When InAl$_3$AsPSb$_2$ (No. 25) is calculated with LDA, the volume per atom is 25.7 Å³ per atom. When Sb$_4$Se$_3$S$_3$ (No. 12) is calculated with PET-MAD-S 1.6+D3(BJ) (machine-learned potential), the volume per atom is 25.7 Å³ per atom. We ran PBE+D3(BJ) on H$_4$MgCdO$_4$ (No. 12) and found that its volume per atom is 9.0 Å³ per atom. When Zr2GeSiO8 (I-4) is calculated with SevenNet-l3i5 (machine-learned potential), the volume per atom is 10.5 Å³ per atom. When Pd4TeSe7 (P3m1) is calculated with PBEsol, the volume per atom is 19.8 Å³ per atom. We ran EAM (force field) on TaW$_2$Mo (No. 35) and found that its volume per atom is 16.3 Å³ per atom. We ran PET-OMat-S (machine-learned potential) on SnSi$_2$ (No. 2) and found that its volume per atom is 24.9 Å³ per atom. We ran PW91 on cubic barium zirconium oxide (No. 221) and found that its volume per atom is 15.1 Å³ per atom. In the lab, BaZrO3 (Pm-3m) shows a volume of 14.73 Å³/atom (diffraction). We ran r2SCAN on Pb$_2$SeTe (No. 123) and found that its volume per atom is 32.3 Å³ per atom. When SrCa$_3$Zn$_2$W$_2$O$_{12}$ (No. 1) is calculated with LDA, the volume per atom is 11.5 Å³ per atom. When MoW$_2$O$_9$ (No. 65) is calculated with r2SCAN+rVV10, the volume per atom is 14.8 Å³ per atom. We ran PBEsol on MgFeO2 (R-3m) and found that its volume per atom is 9.4 Å³ per atom. When Zr2CN (R-3m) is calculated with PET-OMAD-S (machine-learned potential), the volume per atom is 12.3 Å³ per atom. We ran r2SCAN on Lu$_4$SO$_5$ (No. 5) and found that its volume per atom is 15.2 Å³ per atom. We ran r2SCAN on cubic columbium carbide and found that its volume per atom is 11.3 Å³ per atom. As measured, it has a volume of 11.16 Å³/atom (diffraction). We ran PBEsol on HfZrO4 (Pmmn) and found that its volume per atom is 10.9 Å³ per atom. When Ti$_2$Zn$_3$Rh$_3$ (No. 69) is calculated with PBE, the volume per atom is 14.4 Å³ per atom. We ran PET-OMat-S (machine-learned potential) on Ru2Fe4Co5Ni (I4/mmm) and found that its volume per atom is 11.6 Å³ per atom. We ran r2SCAN on Pb4C3Ge (P3m1) and found that its volume per atom is 21.6 Å³ per atom. We ran r2SCAN on CaSn$_3$Se$_2$S$_2$ (No. 123) and found that its volume per atom is 25.7 Å³ per atom. We ran r2SCAN on cadmium germanium diphosphide chalcopyrite and found that its volume per atom is 22.5 Å³ per atom. In the lab, it shows a volume of 22.15 Å³/atom (diffraction). When rutile TiO2 (P42/mnm) is calculated with rigid-ion Morse (force field), the volume per atom is 10.5 Å³ per atom. Experiment gives it a volume of 10.39 Å³/atom (diffraction). We ran PW91 on TaNbP$_2$O$_{10}$ (No. 99) and found that its volume per atom is 12.3 Å³ per atom. We ran PBE on CaZn$_2$AsBi (No. 156) and found that its volume per atom is 24.7 Å³ per atom. We ran PBEsol on In$_4$Sb$_3$P (No. 215) and found that its volume per atom is 32.2 Å³ per atom. We ran PET-MAD-S 1.6 (machine-learned potential) on Tl$_3$SiF$_7$ (No. 127) and found that its volume per atom is 16.4 Å³ per atom. We ran PET-MAD-S 1.6+D3(BJ) (machine-learned potential) on In3P2As (Imm2) and found that its volume per atom is 26.2 Å³ per atom. We ran r2SCAN+rVV10 on ε-iron monosilicide and found that its volume per atom is 10.6 Å³ per atom. We ran Stillinger-Weber (force field) on CdHgS2 (P-4m2) and found that its volume per atom is 25.0 Å³ per atom. We ran PBEsol on NbWC2 (P4/mmm) and found that its volume per atom is 10.6 Å³ per atom. When Pd2Ni5IrSi8 (Cm) is calculated with PBEsol, the volume per atom is 12.9 Å³ per atom. When GaBAs$_2$ (No. 156) is calculated with PBEsol, the volume per atom is 17.9 Å³ per atom.